Task: estimate the GGA-PBEsol result for Hg2AgBSe2S2 (No. 31).
Answer: atomic volume 21.8 Å³ per atom

Q: What does DFT-LDA give for WCoN2 (No. 186) (remark: not the ground state)?
A: The electronic density of states near the Fermi level (within about 0.2 eV) is 0.664 states/eV per atom, the spin polarisation of the electronic states near the Fermi level is -44.17 % and the largest atomic spin magnetic moment is 0.723 μ_B.

Task: estimate the PET-MAD-S 1.6 (machine-learned potential) result for Pd3Mg2Sb (No. 164) (ε_biax = +2.4% in the (0001) plane, all other strains zero).
Answer: lowest zone-center optical phonon frequency (negative if imaginary) 55.71 1/cm

Task: estimate the HSE result for cubic BP (ε_[001] = -2.4%, uniaxial).
Answer: density ρ 3.043 g/cc, average distance from each atom to its closest neighbor 1.949 angstrom, min. P–1NN distance 1.949 angstrom, longest P bond length in the first coordination shell 1.949 angstrom and mean lateral strain ε_lat 0.460 %
In the lab, unstrained BP (F-43m) shows a density of 2.9 g/cm³.

Q: What does GFN1-xTB (tight binding) give for Ga4InP5 (No. 119)?
A: The bulk modulus B_0 is 72 GPa.

Task: estimate the HSE result for CaIn2O4 (P21/m) (remark: doubtful: it includes the strain energy of another functional's geometry).
Answer: ΔH_f -1.95 eV/atom

Q: What does HSE give for NbLi3O4 (No. 139) (ε_biax = +1.5% in the (110) plane, all other strains zero)?
A: The computed E_g^dir is 2.731 eV, the energy relative to the unstrained structure is 3.327 meV per atom and the half-trace of the in-plane stress tensor (compression negative) is 3.862 GPa.

Task: estimate the GGA-PBEsol result for PbAg5 (No. 155).
Answer: ΔH_f 0.05 eV/atom

Task: estimate the N12 result for Zn2CdMgO4 (No. 65) ([010]–[001] shear strain: +1.5%) (remark: without LO-TO splitting).
Answer: highest-frequency Γ mode without LO–TO splitting 549 1/cm

Task: estimate the PET-OMAD-S (machine-learned potential) result for AlGa2BN4 (No. 111).
Answer: ΔH_f -0.82 eV/atom

Task: estimate the r²SCAN result for Ag2CaSiSTe3 (No. 8).
Answer: ΔH_f -0.61 eV/atom

Task: estimate the PET-OMat-S (machine-learned potential) result for InScSSe (No. 160) (remark: without LO-TO splitting).
Answer: highest-frequency Γ mode without LO–TO splitting 279 1/cm

Q: What does PET-OMAD-S (machine-learned potential) give for AuK4Br2Cl (No. 10)?
A: The bulk modulus B_0 is 13 GPa.

Q: What does r²SCAN give for AuHf (No. 129)?
A: The lowest zone-center optical phonon frequency (negative if imaginary) is 94.29 1/cm.

Q: What does r²SCAN give for Mn5Cd2Te7 (No. 160) (remark: not the ground state)?
A: The ΔH_f is -0.56 eV/atom.

Q: What does HSE give for Ru3Ti2Hf (No. 123)?
A: The ΔH_f is -0.98 eV/atom.

Task: estimate the PET-OMat-S+D3(BJ) (machine-learned potential) result for MgHf2O5 (Cmcm).
Answer: bulk modulus B_0 156 GPa

Q: What does r²SCAN give for SnFe (No. 65)?
A: The atomic volume is 18.4 Å³ per atom.
In experiments on SnFe (P6/mmm), the volume is 18.15 Å³/atom (diffraction).

Task: estimate the revPBE0 result for PbSr2O4 (No. 11).
Answer: computed E_gap 3.95 eV
In experiments on PbSr2O4 (Pbam), the optical gap is 1.75 eV (roughly, at room temperature, by diffuse reflectance, on a powder).

Task: estimate the SevenNet-0 (machine-learned potential) result for AgPS (No. 62).
Answer: ΔH_f -0.12 eV/atom

Task: estimate the GGA-PBEsol result for SbInO3 (No. 33).
Answer: lowest zone-center optical phonon frequency (negative if imaginary) 69.02 1/cm, average electronic part of the relative permittivity 5.936 and isotropically averaged refractive index n(λ → ∞) 2.436

Q: What does GGA-PBEsol give for Pb3La4GeO4 (No. 107) (remark: without LO-TO splitting)?
A: The highest-frequency Γ mode without LO–TO splitting is 505 1/cm.

Task: estimate the r²SCAN result for AlGa2PSb2 (No. 156) (+2% equibiaxial strain in (10-10)).
Answer: atomic volume 26.9 Å³ per atom

Task: estimate the rev-vdW-DF2 result for ScRh2NiB (P4/mmm).
Answer: electronic density of states near the Fermi level (within about 0.2 eV) 0.061 states/eV per atom